DFT results

At the r2SCAN level, Fe8Ge2Si9 (P-4c2) shows a volume of 13 Å³ per atom.
According to r²SCAN+rVV10, antiperovskite Sr3PbO (Pm-3m, #221) has a volume of 27 Å³ per atom. In the lab, Sr3PbO (Pm-3m) shows a volume of 27.32 Å³/atom (diffraction).